DFT results

We ran AK13 on cadmium cyanamide (CdCN2) in R-3m and found that its mean electronic dielectric constant ε∞ is 3.887, its zero-frequency electronic refractive index (directional average) is 1.972 and its birefringence Δn (ne − no) is 0.673.

We ran rVV10 on Hf2PtSe6 in P-3m1 (on the lattice of Hf2PtS6) and found that its near-Fermi-level density of states (DOS, window half-width ≈ 0.2 eV) is 0.161 states/eV per atom.

When Pt2CuIn in Cmmm is calculated with DFT-PBEsol, the average volume per atom is 15.3 Å³/atom.

When Na2NiO2 in P-3m1 is calculated with EV93, the highest spin magnetic moment among all atomic sites is 1.148 μB.

When scheelite-type scandium vanadate in I41/a is calculated with WC, the theoretical E_gap is 2.32 eV. Experimentally, ScVO4 (I41/amd) has an optical gap of 3.49 eV (77 K, lowest band of the luminescence excitation spectrum).

We ran DFT-HSE06 on CaScNi2Ga2 in P-3m1 and found that its lowest optical phonon frequency at Γ (imaginary shown as negative) is 92.02 cm-1.

We ran DFT-HSE06 on ordered In0.2Ga0.8Sb in R3m and found that its theoretical Eg (direct) is 0.402 eV.

We ran DFT-HSE06 on Hf3SiC in Pm-3m and found that its near-Fermi-level density of states (DOS, window half-width ≈ 0.2 eV) is 0.556 states/eV per atom.

When Ti2Pt2GeSi in R3m is calculated with DFT-r2SCAN (remark: without LO-TO splitting), the top zone-centre optical mode is 337 cm-1.

We ran DFT-r2SCAN on InAsS in P21/m (+2.4% uniaxial strain along [100], other dimensions held) (remark: without LO-TO splitting) and found that its top zone-centre optical mode is 292 cm-1.

We ran DFT-PBEsol on Al4N2PAs in R3m (remark: without LO-TO splitting) and found that its top zone-centre optical mode is 688 cm-1.

When Pb4ZnS3Se2 in I4mm is calculated with optB88-vdW, the hole conductivity effective mass (directional harmonic mean) is 0.990 m_e.

We ran GFN1-xTB (tight binding) on RuRh7 in Fm-3m and found that its average volume per atom is 14.2 Å³/atom.

We ran r2SCAN+D3(BJ) on In2Ga2STe3 in P3m1 (-1.5% biaxial strain in the (0001) plane) and found that its strain perpendicular to the (0001) plane is 0.910 %.

When NaIF2 in P63/mmc is calculated with DFT-PBEsol, the me* is 0.70 m_e.

When Ca2CuAuZn4Sn2 in Amm2 is calculated with PET-OMAD-S (machine-learned potential), the transverse sound velocity vt of the polycrystalline aggregate is 1.654 km/s and the ΘD (elastic) is 204.1 K.